Computed values

layered hexagonal (held flat) Al0.67Sc0.33N with Mg on 12.5% of the cation sites and compensating vacancies on 4.17% of the N sites, stress-free, one quasi-random Al26Sc16Mg6N46 cell / PBEsol (remark: not checked against measurements) / lattice constant a 3.482 Å / lattice constant c 4.286 Å
polar orthorhombic (Pca21) ZrO2 with Ga on 6.25% of the cation sites and compensating vacancies on 1.56% of the O sites, (001) film at +3% biaxial strain, one quasi-random Zr30Ga2O63 cell / r²SCAN+rVV10 (remark: not checked against measurements; the polar phase is strongly distorted) / lattice constant a 5.419 Å / lattice constant b 5.202 Å / lattice constant c 4.995 Å
CaHfO3 (perovskite), (001) film at +2% biaxial strain, space group P21/m, pseudocubic axes a ≤ b / LDA (remark: not checked against measurements) / lattice constant a 4.016 Å / lattice constant b 4.016 Å / lattice constant c 3.895 Å / volume per formula unit 62.79 Å³ / mean bond angle at the anions that join octahedra 145.7 degrees / largest deviation of a cell angle from 90° 2.1 degrees
Ni3InN [Pm-3m, no. 221] / r²SCAN / lattice constant a 3.838 Å; vs measured: a = 3.845 Å (powder diffraction)
B3-type AlN with La at 4.17% cation-site occupancy, stress-free, one quasi-random Al46La2N48 cell / r²SCAN+rVV10 (remark: not checked against measurements) / lattice constant a 4.415 Å
Ge-doped rocksalt Al0.67Sc0.33N with Ge on 18.8% of cation sites and charge-compensating cation vacancies on 6.25%, stress-free, one quasi-random Al20Sc16Ge9N48 cell / r²SCAN (remark: not checked against measurements) / lattice constant a 4.262 Å
ZB Al0.67Sc0.33N containing germanium dopants on 12.5% of cation sites and compensating cation vacancies at a site fraction of 4.17%, stress-free, one quasi-random Al24Sc16Ge6N48 cell / PBEsol (remark: not checked against measurements) / lattice constant a 4.553 Å
polar orthorhombic (Pca21) Hf0.5Zr0.5O2 with Sm on 6.25% of the cation sites and compensating vacancies on 1.56% of the O sites, stress-free, one quasi-random Hf15Zr15Sm2O63 cell / PBEsol (remark: not checked against measurements) / lattice constant a 5.263 Å / lattice constant b 5.055 Å / lattice constant c 5.090 Å
halite-structured AlN with a cation-site Zn occupancy of 6.25% and compensating nitrogen vacancies making up 2.08% of the N sublattice, stress-free, one quasi-random Al45Zn3N47 cell / PBEsol (remark: not checked against measurements) / lattice constant a 4.064 Å
coherent rutile TiO2/HfO2 multilayer with periodic (100) stacking, 1 and 1 cation planes in turn, stress-free, space group Cmm2, the ideal rutile cell's axes / LDA (remark: not checked against measurements) / lattice constant a 4.668 Å / lattice constant b 4.668 Å / lattice constant c 3.095 Å / volume per formula unit 33.71 Å³ / largest deviation of a cell angle from 90° 1.0 degrees
polar orthorhombic (Pca21) ZrO2 with Sb on 12.5% of the cation sites and compensating vacancies on 3.12% of the O sites, stress-free, one quasi-random Zr28Sb4O62 cell / HSE06 (remark: not checked against measurements) / lattice constant a 5.350 Å / lattice constant b 5.092 Å / lattice constant c 5.122 Å
NaTl-type LiGa / RPBE / lattice constant a 6.341 Å; vs measured: a = 6.208 Å (NaTl type (B32))